Calculated properties

According to r²SCAN, Tl2Pb2CuO6 (#139) (under 5 GPa pressure) has a cell volume per atom of 14 Å3/atom.
According to GGA-PBEsol, AuCuAl2O4 (#187) (under 9 GPa pressure) has a computed direct band gap of 1.783 eV.
At the r²SCAN level, ordered VSn0.5Ge0.5 (#47) shows an electronic density of states near the Fermi level (within about 0.2 eV) of 0.768 states/eV per atom and an average electron speed at the Fermi level of 3.774 10⁵ m/s.
According to GGA-PBEsol, wurtzite zinc oxide (-1.6% (0001) biaxial strain) has a lattice constant a of 3.178 Å, a unit-cell parameter c of 5.298 Å, a density of 5.832 g/cc, a mean NN distance of 1.959 Å, a shortest O–neighbor distance in the first coordination shell of 1.959 Å and a longest O bond length in the first coordination shell of 1.963 Å. Measurements on unstrained ZnO (hexagonal (6mm), P63mc) find a density of 5.68 g/cm³ (single crystal). Measurements on unstrained ZnO (wurtzite (B4), P63mc) find a = 3.248, c = 5.207 Å (powder, 300 K, energy-dispersive synchrotron XRD).
According to WC, ordered Al0.2Ga0.8As (#82) has a CBM effective mass of 0.04 m₀.
According to HSE06@PBE, LuGa2AlO6 (#8) has a computed direct band gap of 4.655 eV.
According to GGA-PBEsol, Hf3ZrTi2N6 (P-1) (+1.6% biaxial strain in the (001) plane, other dimensions held) (remark: doubtful: it relaxed to a cell whose proportions differ from the given one's by over 8%) has an electronic density of states near the Fermi level (within about 0.4 eV) of 0.375 states/eV per atom, an energy relative to the unstrained structure of 10.62 meV per atom and an average of the two in-plane principal stresses (tension taken as positive) of 9.405 GPa.
At the PBEsol+D3 level, ordered AlP0.5Sb0.5 (#160) (lattice fixed to that of Ga2PSb) shows a computed direct band gap of 0.418 eV.
According to vdW-DF-cx, 2H-SnS2 (P-3m1) has a computed direct band gap of 1.603 eV. When it is measured, the smallest direct gap is 2.88 eV (CdI2 type, single crystal, forbidden direct transitions, optical absorption).
According to HSE06@PBE, Ga8PAs7 (Cm) (+1.8% shear strain between [001] and [010]) has a computed direct band gap of 0.968 eV.
According to MACE-MPA-0 (machine-learned potential), InAlO3 (P63/mmc) (on the lattice of InGaO3) (remark: without LO-TO splitting) has a highest-frequency Γ mode without LO–TO splitting of 661 1/cm.
At the r²SCAN level, Pb2BiNbO6 (#123) (under 4 GPa pressure) shows an electronic density of states near the Fermi level (within about 0.2 eV) of 0.199 states/eV per atom.
At the GGA-PBEsol level, ScInAl2O6 (#146) shows a CBM effective mass of 0.41 m₀.
According to CHGNet 0.3.0 (machine-learned potential), bcc gold has a cell volume per atom of 18 Å3/atom. In experiments on Au (Fm-3m), the volume is 16.96 Å³/atom (diffraction).
According to GGA-PBE, La3Co4Ga4 (#71) has a cell volume per atom of 19 Å3/atom.
According to GGA-PBE, Pt6STe5 (Cm) (+1.8% shear strain between [100] and [010]) has an electronic density of states near the Fermi level (within about 0.4 eV) of 0.468 states/eV per atom.
According to GGA-PBE, YSc6InN8 (#12) (under 3 GPa pressure) has a cell volume per atom of 12 Å3/atom.
At the MACE-MPA-0 (machine-learned potential) level, ordered Sn0.5Ge1.5SiN4 (#6) shows a polycrystalline shear modulus in the Voigt-Reuss-Hill approximation of 66.81 GPa, a Young's modulus (Voigt–Reuss–Hill average) of 176.3 GPa, a Poisson's ratio ν_H in the Hill approximation of 0.319, a Vickers hardness predicted by an empirical model of 10.09 GPa, a polycrystalline longitudinal elastic wave velocity v_l of 7.280 km s⁻¹ and a polycrystalline shear wave velocity of 3.750 km s⁻¹.
At the LDA level, In2Ga3AlAs6 (P3m1) (+1% biaxial strain in the (0001) plane) shows an energy relative to the unstrained structure of 2.114 meV per atom and an average of the two in-plane principal stresses (tension taken as positive) of 1.385 GPa.
At the r²SCAN level, IrPt3 (#123) shows a computed energy band gap of 0.0 eV.
According to RPBE, beta-GaAlO3 (+3.6% equibiaxial strain in (010), other strain components zero) has an energy relative to the unstrained structure of 29.09 meV per atom and an average of the two in-plane principal stresses (tension taken as positive) of 11.19 GPa.
According to GGA-PBEsol, NiRu (#166) (+3.6% (0001) biaxial strain) has a lattice constant a of 2.699 Å, a unit-cell parameter c of 24.19 Å, a density of 10.43 g/cc, a mean NN distance of 2.514 Å, a shortest Ru–neighbor distance in the first coordination shell of 2.568 Å and a longest Ru bond length in the first coordination shell of 2.699 Å.
According to GGA-PBEsol, AuLi2AsS4 (#111) has a density of 4.215 g/cc, a mean NN distance of 2.291 Å, a lattice constant a of 5.448 Å, a unit-cell parameter c of 5.495 Å and an average distance from the Li site to its 4 nearest neighbors of 2.407 Å.
At the PBE+D3(BJ) level, Mo2SSe2Te (P3m1) (+6.75% shear strain between [11-20] and [0001]) shows a minimum optical phonon frequency ω_min at the Γ point (imaginary modes negative) of 22.44 1/cm.
According to PBEsol0, In2AlAs2Sb (#44) has a computed direct band gap of 1.104 eV.
According to LDA, KInOSe (#25) (+2.4% uniaxial strain parallel to [100]) has a computed energy band gap of 0.0 eV.
At the SevenNet-0 (machine-learned potential) level, Sn3Ge3Si4 (Imm2) shows an elastic Debye temperature θ_D of 231.7 K.
According to SevenNet-0 (machine-learned potential), Nb2P5 (#62) (-0.5% (001) biaxial strain) has an energy relative to the unstrained structure of 0.475 meV per atom and an average of the two in-plane principal stresses (tension taken as positive) of -0.949 GPa.
According to revPBE, Y3Sc4N7 (#12) (48% unlike-species pairs, C2/m ordering) (remark: doubtful: it includes the strain energy of another functional's geometry) has a ΔE_f of -1.6 eV per atom.
According to GGA-PBE, cesium oxide (#166) (+3% [1-100] uniaxial strain, lateral dimensions fixed) (remark: without LO-TO splitting) has a highest-frequency Γ mode without LO–TO splitting of 263 1/cm.
At the rSCAN level, BaAl2ZrO6 (#123) shows a CBM effective mass of 0.65 m₀.
According to GGA-PBEsol, CuTaS3 (Pnma) (+2.4% biaxial strain in the (001) plane) has a harmonic mean of the directional hole effective masses of 1.064 m₀, an energy relative to the unstrained structure of 7.612 meV per atom and an average of the two in-plane principal stresses (tension taken as positive) of 2.691 GPa.